Computed values

formula & symmetry & system & theory & calculated minimum direct band gap [eV] & expt. \\
\hline
cubic perovskite TiPbO$_{3}$ & - & - & PBEsol+U & 1.998 & - \\
beta-Si3N4 & P63/m & at 10 GPa & HSE06@PBE & 6.177 & Si3N4 (c (cubic), Fd-3m) at ambient pressure: band gap = 4.8 eV \\
TiSi$_{2}$O$_{6}$ & C222, No. 21 & - & r2SCAN meta-GGA & 4.732 & - \\
NbScCa$_{2}$O$_{6}$ & P4/mmm, No. 123 & - & HSEsol & 2.614 & - \\
Be$_{4}$Te$_{3}$Se & P$\bar{4}$3m, No. 215 & - & revTPSS & 2.000 & - \\
SnCdO$_{2}$ & P4mm, No. 99 & - & r2SCAN meta-GGA & 1.319 & - \\
alpha-SnSe & Pnma, No. 62 & - & PBE+rVV10L & 0.810 & smallest direct gap = 1.06 eV (orthorhombic layered, single crystal, 300 K, spectroscopic ellipsometry) \\
MgO & Fm$\bar{3}$m, No. 225 & - & GW (G₀W₀@PBEsol) & 7.235 & band gap = 8.0 eV (NaCl type) \\
GaMg$_{2}$AgSe$_{4}$ & Pmn2$_{1}$, No. 31 & +3.6% biaxial strain in the (010) plane, other dimensions held & optB86b-vdW & 1.197 & - \\
trigonal Se & - & - & r2SCAN+D3(BJ) & 1.254 & smallest direct gap = 1.95 eV (at an unstated temperature) \\
SrCaSnZrO6 & F-43m & - & DFT (PBEsol) & 3.885 & - \\
double perovskite NbYBa$_{2}$O$_{6}$ & - & -0.75% biaxial strain in the (110) plane & HSE06@PBE & 4.809 & unstrained NbYBa2O6 (Fm-3m): band gap = 3.8 eV (powder, diffuse reflectance) \\
PbBe4SSe4 & Imm2 & on the lattice of CdBe4SSe4 & DFT (PBEsol) & 1.316 & - \\
PbSiI6 & C2 & - & mBJ & 1.288 & - \\
wurtzite ZnS & - & - & GW (G₀W₀@PBE) & 3.438 & band gap = 3.91 eV (2H, 2 K, gap at Gamma) \\
wurtzite AlN & - & -2.4% biaxial strain in the (0001) plane, other dimensions held & PW91 & 4.940 & unstrained AlN (wurtzite, P63mc): band gap = 6.2 eV (300 K, direct) \\